In experiments on CdCO3 (R-3c), the highest zone-centre phonon is 1393 cm⁻¹ (powder, Raman at ambient conditions). Within DFT (LDA), otavite (cadmium(II) carbonate) [R-3c, No. 167] (remark: without LO-TO splitting) is found to have a maximum zone-center phonon frequency (no LO-TO splitting) of 1420 cm-1.

Fe2CoNi [Pmmm] (-1% biaxial strain in the (001) plane) was studied in DFT (LDA), where its longest center-to-vertex distance in the Fe coordination polyhedron equals 2.490 angstrom and its perpendicular strain ε⊥ along the (001) normal equals 0.595 %.

Li₅F₃Cl₂ [R-3m, No. 166] (at a pressure of 6 GPa) was studied in DFT (r2SCAN), where its ΔV/V equals -8.637 %.

Within DFT (PBE), ScIn2AlN4 [P-42m] (on the lattice of ScGa2AlN4) (remark: doubtful) is found to have a mh* (harmonic average over directions) of 1.241 m_0.

In₂SiGeO₇ [Cm, No. 8] was studied in HSEsol, where its theoretical energy band gap equals 4.1 eV.

Co₆HfGe₄Si₂ [P-6m2, No. 187] was studied in AM05, where its theoretical energy band gap equals 0.0 eV.

TiWTaN₃ [Cm, No. 8] was studied in CHGNet 0.3.0 (machine-learned potential), where its average volume per atom equals 10 Å^3/atom.

A sheet of ferrous selenide (FeSe) (biaxial strain ε∥ = +1.6%) was studied in PET-OMat-S (machine-learned potential) (remark: without LO-TO splitting), where its maximum zone-center phonon frequency (no LO-TO splitting) equals 299 cm-1.

NbSiC₂ [P3m1, No. 156] (uniaxially strained by +0.75% along [1-100]) was studied in DFT (PBEsol), where its a-axis lattice constant equals 3.204 angstrom, its c-axis lattice parameter equals 16.47 angstrom, its density ρ equals 4.955 g/cm3, its mean NN distance equals 1.957 angstrom, its minimum first-shell distance around Nb equals 2.038 angstrom and its longest center-to-vertex distance in the Nb coordination polyhedron equals 2.159 angstrom.

Within DFT (r2SCAN), Mo₂W₃Si₁₀ [Fmmm, No. 69] (ε = +4.5% along [100], all other strain components zero) is found to have a DOS within ~0.4 eV of EF of 0.101 states/eV per atom.

SnGeF8 [C2/m] was studied in PBE+D3, where its me* equals 0.63 m_0.

Within DFT (r2SCAN), SnGe2Si3N8 [C2] (-0.8% biaxial strain in the (001) plane) is found to have a total energy per atom referenced to zero strain of 2.164 meV atom⁻¹ and an avg. in-plane stress (+ = tension) of -3.846 GPa.